1. Al4SnSiSe2 [I-4]: PET-OMAD-S+D3(BJ) (machine-learned potential) polycrystalline shear modulus in the Voigt-Reuss-Hill approximation 25.23 GPa, isotropic Young's modulus in the Voigt–Reuss–Hill (VRH) scheme 66.19 GPa, largest normal-mode wavenumber at the simulation cell's Brillouin-zone center 438.3 cm^-1, ΔE_mix vs. I-42d Al2SiSe and I-42d Al2SnSe 11.14 meV/atom, polycrystalline Poisson's ratio ν (Hill average) 0.312, longitudinal sound velocity vl (polycrystalline) 5.103 km s⁻¹
2. Ni7Fe6Mn [P4/mmm, #123]: SevenNet-l3i5 (machine-learned potential) polycrystalline shear modulus in the Voigt-Reuss-Hill approximation 63.94 GPa, isotropic Young's modulus in the Voigt–Reuss–Hill (VRH) scheme 174.0 GPa, stiffness matrix element C11 300.3 GPa, stiffness matrix element C12 119.8 GPa, stiffness matrix element C13 198.4 GPa, stiffness matrix element C33 244.7 GPa
3. CoZr2Si [Pmc21, #26]: SevenNet-l3i5 (machine-learned potential) polycrystalline shear modulus in the Voigt-Reuss-Hill approximation 32.56 GPa, isotropic Young's modulus in the Voigt–Reuss–Hill (VRH) scheme 90.94 GPa, polycrystalline Poisson's ratio ν (Hill average) 0.397, longitudinal sound velocity vl (polycrystalline) 5.421 km s⁻¹, transverse sound velocity vt of the polycrystalline aggregate 2.244 km s⁻¹, Debye temperature from elastic constants 292.2 K
4. ordered Al0.375In0.625P [C2/m, #12]: PET-OMat-S (machine-learned potential) polycrystalline shear modulus in the Voigt-Reuss-Hill approximation 20.21 GPa, isotropic Young's modulus in the Voigt–Reuss–Hill (VRH) scheme 54.93 GPa, largest normal-mode wavenumber at the simulation cell's Brillouin-zone center 336.5 cm^-1, polycrystalline Poisson's ratio ν (Hill average) 0.359, longitudinal sound velocity vl (polycrystalline) 4.424 km s⁻¹, transverse sound velocity vt of the polycrystalline aggregate 2.077 km s⁻¹
5. CrMn2Co [P4/mmm]: MACE-MPA-0 (machine-learned potential) polycrystalline shear modulus in the Voigt-Reuss-Hill approximation 91.59 GPa, isotropic Young's modulus in the Voigt–Reuss–Hill (VRH) scheme 227.7 GPa, stiffness matrix element C11 237.9 GPa, stiffness matrix element C12 108.2 GPa, stiffness matrix element C13 103.7 GPa, stiffness matrix element C33 222.0 GPa
6. AgPdCa [Imma, #74]: PET-OMat-S (machine-learned potential) polycrystalline shear modulus in the Voigt-Reuss-Hill approximation 28.34 GPa, isotropic Young's modulus in the Voigt–Reuss–Hill (VRH) scheme 75.45 GPa, polycrystalline Poisson's ratio ν (Hill average) 0.331, longitudinal sound velocity vl (polycrystalline) 4.068 km s⁻¹, transverse sound velocity vt of the polycrystalline aggregate 2.045 km s⁻¹, Debye temperature from elastic constants 248.4 K
7. ordered Mg0.75Hg0.25Te0.5Se0.5 [Cmm2, #35]: hybrid DFT (HSE06) polycrystalline shear modulus in the Voigt-Reuss-Hill approximation 15.35 GPa, isotropic Young's modulus in the Voigt–Reuss–Hill (VRH) scheme 41.09 GPa, ΔE_mix vs. P-43m Mg3HgTe4 and P-43m Mg3HgSe4 15.80 meV/atom, polycrystalline Poisson's ratio ν (Hill average) 0.339, longitudinal sound velocity vl (polycrystalline) 3.664 km s⁻¹, transverse sound velocity vt of the polycrystalline aggregate 1.809 km s⁻¹
8. D022 Ni3Mo: MACE-MPA-0 (machine-learned potential) polycrystalline shear modulus in the Voigt-Reuss-Hill approximation 104.5 GPa, isotropic Young's modulus in the Voigt–Reuss–Hill (VRH) scheme 275.8 GPa, stiffness matrix element C11 340.3 GPa, stiffness matrix element C12 212.1 GPa, stiffness matrix element C13 200.5 GPa, stiffness matrix element C33 382.9 GPa
9. HgSe [Cmc21, #36]: MACE-MPA-0 (machine-learned potential) polycrystalline shear modulus in the Voigt-Reuss-Hill approximation 12.58 GPa, isotropic Young's modulus in the Voigt–Reuss–Hill (VRH) scheme 34.14 GPa, polycrystalline Poisson's ratio ν (Hill average) 0.357, longitudinal sound velocity vl (polycrystalline) 2.753 km s⁻¹, transverse sound velocity vt of the polycrystalline aggregate 1.298 km s⁻¹, Debye temperature from elastic constants 138.3 K; vs lab value: HgSe (F-43m): shear modulus = 14.8 GPa (isotropic average of measured elastic constants), Poisson's ratio = 0.361 (isotropic average of measured elastic constants); HgSe (zincblende, F-43m): Debye temperature = 151 K (from elastic constants, low-temperature limit)
10. ordered Cs0.25Rb0.75MgP [I4mm, #107]: PET-OMat-S (machine-learned potential) polycrystalline shear modulus in the Voigt-Reuss-Hill approximation 16.05 GPa, isotropic Young's modulus in the Voigt–Reuss–Hill (VRH) scheme 38.33 GPa, largest normal-mode wavenumber at the simulation cell's Brillouin-zone center 326.9 cm^-1, ΔE_mix vs. P4/nmm CsMgP and P4/nmm RbMgP 2.721 meV/atom, polycrystalline Poisson's ratio ν (Hill average) 0.194, longitudinal sound velocity vl (polycrystalline) 3.756 km s⁻¹
11. WBa3O6 [C2/m, #12]: PET-MAD-S 1.6 (machine-learned potential) polycrystalline shear modulus in the Voigt-Reuss-Hill approximation 22.44 GPa, isotropic Young's modulus in the Voigt–Reuss–Hill (VRH) scheme 62.63 GPa, polycrystalline Poisson's ratio ν (Hill average) 0.396, longitudinal sound velocity vl (polycrystalline) 4.374 km s⁻¹, transverse sound velocity vt of the polycrystalline aggregate 1.819 km s⁻¹, Debye temperature from elastic constants 238.5 K
12. AgBC4N4 [P-43m]: DFT-PBEsol polycrystalline shear modulus in the Voigt-Reuss-Hill approximation 4.31 GPa, isotropic Young's modulus in the Voigt–Reuss–Hill (VRH) scheme 12.51 GPa, stiffness matrix element C11 45.68 GPa, stiffness matrix element C12 40.87 GPa, stiffness matrix element C44 6.37 GPa, polycrystalline Poisson's ratio ν (Hill average) 0.451
13. Mo2W2V7 [C2/m, #12]: PET-OMAD-S (machine-learned potential) polycrystalline shear modulus in the Voigt-Reuss-Hill approximation 44.67 GPa, isotropic Young's modulus in the Voigt–Reuss–Hill (VRH) scheme 124.9 GPa, polycrystalline Poisson's ratio ν (Hill average) 0.398, longitudinal sound velocity vl (polycrystalline) 5.147 km s⁻¹, transverse sound velocity vt of the polycrystalline aggregate 2.115 km s⁻¹, Debye temperature from elastic constants 296.8 K
14. GaAu3Mg4 [P4/mmm, #123]: PET-OMat-S (machine-learned potential) polycrystalline shear modulus in the Voigt-Reuss-Hill approximation 25.89 GPa, isotropic Young's modulus in the Voigt–Reuss–Hill (VRH) scheme 69.19 GPa, stiffness matrix element C11 91.87 GPa, stiffness matrix element C12 64.46 GPa, stiffness matrix element C13 62.61 GPa, stiffness matrix element C33 75.61 GPa
15. Mg4BC [P3m1, #156]: PET-OMat-S (machine-learned potential) polycrystalline shear modulus in the Voigt-Reuss-Hill approximation 41.28 GPa, isotropic Young's modulus in the Voigt–Reuss–Hill (VRH) scheme 103.4 GPa, largest normal-mode wavenumber at the simulation cell's Brillouin-zone center 839.8 cm^-1, polycrystalline Poisson's ratio ν (Hill average) 0.252, longitudinal sound velocity vl (polycrystalline) 7.475 km s⁻¹, transverse sound velocity vt of the polycrystalline aggregate 4.302 km s⁻¹
16. ordered MgIn0.8Al0.2 [P4/mmm, #123]: PET-OMat-S (machine-learned potential) polycrystalline shear modulus in the Voigt-Reuss-Hill approximation 11.02 GPa, isotropic Young's modulus in the Voigt–Reuss–Hill (VRH) scheme 30.27 GPa, stiffness matrix element C11 57.64 GPa, stiffness matrix element C12 30.16 GPa, stiffness matrix element C13 29.78 GPa, stiffness matrix element C33 61.90 GPa